First-principles data

MS1 gives monoclinic C$_2$H$_6$Mg in P2$_1$/c a CBM effective mass of 0.45 m0. EAM (force field) gives Co5NiCu in I4mm (remark: without LO-TO splitting) a highest phonon wavenumber at q = 0 (without LO–TO splitting) of 308 cm^-1. PET-OMat-S (machine-learned potential) predicts that orthorhombic W$_4$IrPt$_3$ in Fmm2 (under uniaxial strain of -1.6% in the [010] direction) has a mean atomic volume of 15.3 A^3/atom. Experiment gives unstrained Sb2SeTe2 (R-3m) a band gap of 0.34 eV (296 K, optical transmission). M05 gives tetradymite-type Sb2SeTe2 in R-3m (+1.8% shear strain between [1-100] and [0001]) a calculated energy band gap of 1.09 eV.